DFT results

SevenNet-0 (machine-learned potential) gives tetragonal ordered BaZn₃.₅Cd₀.₅ (P4̄m2) (-2% uniaxial strain along [110]) an E_strained − E_unstrained of 0.501 meV atom⁻¹ and a tension-positive uniaxial stress of -0.341 GPa. r2SCAN meta-GGA gives hexagonal Ta₅Sb (P6̄2m) a mass density of 15.22 g/cm³, an average nearest-neighbour interatomic distance of 2.924 Å, an a-axis length of 5.085 Å, a lattice constant c of 4.999 Å and a minimum Ta–neighbor distance d_min of 2.912 Å. r2SCAN meta-GGA predicts that PbS (Amm2) (+1% biaxial strain in the (001) plane) has a cell volume per atom of 31.1 Å³/atom. Experiment gives unstrained PbS (Fm-3m) a volume of 25.98 Å³/atom (200 K, diffraction). SevenNet-l3i5 (machine-learned potential) predicts that tetragonal Sc₆Cu₂ZnAg₃ (I4mm) (remark: without LO-TO splitting) has an ω_max(Γ) of 208 cm-1. SevenNet-l3i5 (machine-learned potential) predicts that orthorhombic BaSr₂MgTe₄ (Cmmm) (P2/m order with 62% unlike pairs) has a cell volume per atom of 36.3 Å³/atom. DFT (PBEsol) gives tetragonal SrAg₄Ge₃ (P4/mmm) a lowest optical-branch frequency at the BZ center (negative for an imaginary mode) of 46.63 cm-1. HSE06 hybrid DFT gives cubic Cr₃Sn (Pm3̄n) a density of electronic states g(E) within roughly 0.2 eV on either side of the Fermi level of 0.470 states/eV per atom. DFT-LDA gives CaF2-type NiSi₂ a cell volume per atom of 12.8 Å³/atom. As measured, it has a volume of 13.17 Å³/atom (diffraction).